Calculations on δ-AuSn (+1% uniaxial strain parallel to [11-20]) with HSE12s yield a computed band gap Eg of 0.00 eV. In experiments on unstrained AuSn (B8_1, P63/mmc), the band gap is 0 eV (a metal, no gap). With PBEsol, we obtain for CdMg2Te4Zn [P3m1, no. 156] a stiffness matrix element C13 of 27.20 GPa, a stiffness matrix element C33 of 70.24 GPa, a stiffness matrix element C44 of 10.92 GPa, a Hill-averaged Poisson ratio of 0.349, a longitudinal acoustic velocity (polycrystalline average) of 3.486 km/s and a vt (polycrystal) of 1.680 km/s. Calculations on AsGa6N2P3 [P3m1, no. 156] ((0001) biaxial strain, ε = +1%) with HISS yield a computed band gap Eg of 0.00 eV. With HSE03, we obtain for Ba3GeO9Sn2 [P-3m1, no. 164] a computed smallest direct gap of 2.083 eV. Calculations on C54 TiGe2 [Fddd] (+1% biaxial strain in the (100) plane) with PBEsol (remark: without LO-TO splitting) yield a highest-frequency Γ mode without LO–TO splitting of 301 1/cm. Calculations on tetragonal perovskite O3SnTi [P4mm, no. 99] with PBEsol (remark: doubtful: two programs disagree under PBEsol) yield a static dielectric constant of 62.9. Calculations on Zn3Si2GeP6 [C2] with r2SCAN yield a mean atomic volume of 19.2 Å³ per atom. Calculations on In3AlP2N2 [Pmm2] with SOGGA yield a ΔHf of -0.13 eV atom⁻¹. Calculations on KLa2NbO6 [C2/m] with HSE06 yield a minimum first-shell distance around La of 2.352 Å and a maximum first-shell La–neighbour separation r_max of 2.621 Å. With r2SCAN, we obtain for KNaP2Zn2 [P-3m1, no. 164] an electron effective mass of 0.18 m0. With WC, we obtain for HgS2Te2Zn3 [Cm, no. 8] an electron effective mass of 0.09 m0. Calculations on cristobalite-like BO4P (P = 8 GPa) with r2SCAN yield an incompressibility of 94 GPa. When BO4P (I-4) is measured, the bulk modulus is 56 GPa (powder, high-pressure X-ray diffraction). With PBEsol, we obtain for CHf2N3Ti2 [P3m1, no. 156] an intrinsic resistivity at 300 K of 25.9 μΩ cm. With r2SCAN, we obtain for LaScSi [I4/mmm] a density of 4.596 g/cc, an average nearest-neighbor distance ⟨dNN⟩ of 3.002 Å, an a-axis lattice constant of 4.356 Å, a cell length c of 16.14 Å and an average distance from the Si site to its 9 nearest neighbors of 3.086 Å. Experimentally, it has c = 16.051 Å (300 K, neutron powder diffraction). With LDA, we obtain for beta-Y2Si2O7 [C2/m] a mean atomic volume of 12.6 Å³ per atom. Experiment gives it a volume of 12.92 Å³/atom (280 K, diffraction). With r2SCAN, we obtain for PbSiSnSr2 [Pm, no. 6] a lowest ω_opt(Γ) (< 0 if imaginary) of 52.66 1/cm.